TaNbO$_5$ (Pm), biaxially strained by +2.4% in the ordered crystal's own (001) plane
functional: DFT-PBEsol
lattice parameter a: 3.931 Å
lattice constant b: 3.945 Å
lattice parameter c: 6.707 Å

scandium aluminate (R3c)
functional: DFT-PBEsol
calculated bandgap: 4.7 eV

diamond-cubic germanium, neutral V$_\text{Ge}$ center, simulation box of 54 atoms
functional: GFN1-xTB (tight binding)
density of states within about 0.4 eV of the Fermi energy: 0.190 states/eV per atom

Janus SnSSe
functional: MACE-MPA-0+D3(BJ) (machine-learned potential)
volume: 24 A^3/atom

β-zirconium monosilicide(110) surface (Cmcm), 7.0 Å thick layer
functional: DFT-PBEsol
density of states within about 0.2 eV of the Fermi energy: 0.854 states/eV per atom

Si5C4Ge (Cm), neutral Cu interstitial, 30-atom cell
functional: PBEsol+D3(BJ)
density of states within about 0.4 eV of the Fermi energy: 0.081 states/eV per atom

Ga2AsSb (P3m1), Se substituting for As (site 3 of 3), 1 in 9
functional: DFT-PBEsol
remark: doubtful
substitution energy E$_{sub}$: 0.1 eV

BaFe2Al9 (P6/mmm), neutral Al vacancy (2-fold site), 24-atom cell, from the pure elements
functional: PET-OMat-S (machine-learned potential)
defect formation energy: 2.5 eV

Mg$_{14}$HfSn (Amm2), neutral V$_\text{Mg}$ center (site 7 of 7), simulation box of 32 atoms
functional: DFT (LDA)
density of states within about 0.4 eV of the Fermi energy: 0.489 states/eV per atom

LiFeP (P4/nmm)
functional: DFT-PBEsol
lattice parameter a: 3.660 Å
lattice parameter c: 5.867 Å
calculated density: 3.962 g/cm3
mean NN distance: 2.338 Å
shortest nearest-neighbor distance: 2.200 Å
experimental value: a = 3.692, c = 6.031 Å (powder X-ray diffraction)

MgZn$_2$S$_2$Se (I-4m2)
functional: PBE+D3(BJ)
conduction-band effective mass: 0.17 m0

wurtzite aluminum nitride(10-10) surface, 10.8 Å thick layer
functional: TPSS
calculated minimum direct band gap: 2.902 eV
experimental value: bulk AlN (2H, P63mc): band gap = 6.2 eV (direct)

YAl$_4$N$_5$ (C2/m), Hf$_\text{Al}$ center (6-fold site), site fraction 1/24
functional: DFT (r2SCAN)
lattice parameter a: 9.816 Å
lattice constant b: 2.964 Å
lattice parameter c: 7.690 Å
⟨d⟩ from the doped site to its 6 NNs: 2.170 Å
atomic volume change ΔΩ/Ω$_0$: 1.794 %

Cr$_2$Cl$_3$Br$_3$ (R3), two-dimensional crystal, layer count 1
functional: rev-vdW-DF2
largest atomic spin magnetic moment: 2.875 μB

Cd$_3$Hg$_3$S$_3$TeSe$_2$(10-10) surface (P31m), 6.4 Å thick layer
functional: DFT-PBEsol
mean NN distance: 2.516 Å
film thickness measured between the outermost atomic centers: 4.694 Å
shortest nearest-neighbor distance: 2.442 Å

Ge$_2$Si (Pmn2$_1$), neutral V$_\text{Ge}$ center (next to 4 Si), in the germanium-rich limit, using a cell of 24 atoms
functional: AM05
remark: doubtful: it includes the strain energy of another functional's geometry
defect formation energy: 2.6 eV